crystal; symmetry; case; theory; remark; result; observed
Nb5W4; I4/mmm; -; DFT-r2SCAN; -; formation energy from the elements -0.04 eV per atom; -
Y3Cu11; Immm; (0 3 1) face; DFT-r2SCAN; -; surface formation energy 1.44 J m-2; -
yttrium monochloride (YCl); R-3m; -; r2SCAN+rVV10; -; "sliding barrier ΔE_slide 1.08 meV/Å^2; interlayer slip barrier (harder-to-shear interface if there are two) 1.08 meV/Å^2"; -
Sr2Rh3P3; Immm; (1 1 6) face; DFT-r2SCAN; -; work function Φ 3.50 eV; -
Sc17SnB36; R-3m; (01-12) face; DFT-r2SCAN; -; surface formation energy 2.30 J m-2; -
KGeAs; P63mc; (0001) face; DFT-r2SCAN; -; surface formation energy 0.47 J m-2; -
Ba8Nb7O24; P-3m1; (10-12) face; PET-MAD; -; ΔE_ads of undissociated CH4 (relaxed and computed with an ML potential) -0.58 eV; -
Ge2Nb2O7; P21; -; DFT-HSE06; -; calculated minimum vertical gap between the valence and conduction bands 2.72 eV; -
Lu4GaS3; I4/mmm; -; r2SCAN+rVV10; -; formation energy from the elements -1.82 eV per atom; -
niobium diarsenide (NbAs2); C2/m; -; DFT-r2SCAN; -; "elastic shear modulus 97 GPa; Young modulus 235 GPa"; -
HfOs; Pm-3m; -; DFT-r2SCAN; -; volume 17.1 Å³ per atom; volume 16.99 Å³/atom (diffraction)
Ba7MgW8O32; P1; -; B3LYP; -; volume 17.1 Å³ per atom; -
Ba24Bi15O60(NO4); R3m; -; DFT-HSE06; -; calculated band-gap energy (incl. SOC) 2.11 eV; -
AgInSeS; I212121; -; DD-r2SCANH with spin-orbit coupling; -; lowest direct band-to-band transition energy minus band gap in DD-r2SCANH 0.00 eV; -
γ-yttrium disilicate; P21/c; -; DFT-r2SCAN; -; calculated band gap Eg 5.62 eV; -
GaHf4N3; P63/mmc; (10-11) face; DFT-r2SCAN; -; surface formation energy 2.09 J m-2; -
C6O3N6; P21; -; DFT-HSE06; -; calculated minimum vertical gap between the valence and conduction bands 3.91 eV; -
CuHg2AlS4; I-42m; -; DFT-r2SCAN; -; "conduction-band density of states effective mass 0.12 m_e; hole density-of-states effective mass 7.38 m_e; minimum interband spacing to the next-higher band over near-edge electron states 2.78 eV; lightest principal electron mass 0.13 m_e; heaviest principal electron mass 0.14 m_e; energy separation between the CBM and the opposite-spin conduction band edge 0.00 eV"; -
Ho4In3; I4/mmm; -; r2SCAN+rVV10; -; formation energy from the elements -0.53 eV per atom; -
wurtzite InN; P63mc; -; DFT-r2SCAN; -; "elastic shear modulus 57 GPa; Young modulus 150 GPa"; -
Y8Ni8RuBi7; F-43m; -; DFT-r2SCAN; -; magnetic moment 0.00 μB per atom; -
Ag16BiGa7B8S32; I-4; -; r2SCANh; -; magnetic moment 0.00 μB per atom; -
NaSrAs; P-62m; -; DFT-r2SCAN; -; "elastic shear modulus 29 GPa; Young modulus 69 GPa"; -
Mn2TeO6; P42/mnm; (1 1 0) face; r2SCAN+U; -; valence band maximum below the vacuum level 6.86 eV; -
Ga5As3Te3; Cm; -; DFT-HSE06; -; calculated band gap Eg 0.94 eV; -
Sc3P2S; Immm; (0 1 0) face; DFT-PBEsol; -; surface formation energy 0.82 J m-2; -
NbRhGe; Pnma; (2 1 0) face; DFT-r2SCAN; on (210), with the saddle 0.28 eV below the gas; r²SCAN barrier height Eb for dissociative chemisorption of gaseous H2O 0.00 eV; -
CuInTeS; I212121; -; r2SCAN+rVV10; -; K0 62 GPa; -
tetragonal perovskite TiSnO3; -; -; r2SCAN+U+rVV10; -; volume 12.9 Å³ per atom; -
potassium hexaboride (KB6); Pm-3m; (1 0 0) face; DFT-r2SCAN; -; Ead of O using r²SCAN -1.796 eV; -
Ca2Ge7O16; P-4b2; gallium-for-germanium substitution; the study of a defect (r2SCAN, against HSE06's band edges, with one trapped carrier's self-interaction removed); -; formation energy of the dopant with the Fermi level at midgap 1.07 eV; -
Ba8As5Cl; I-4; -; r2SCAN+rVV10; -; formation energy from the elements -1.58 eV per atom; -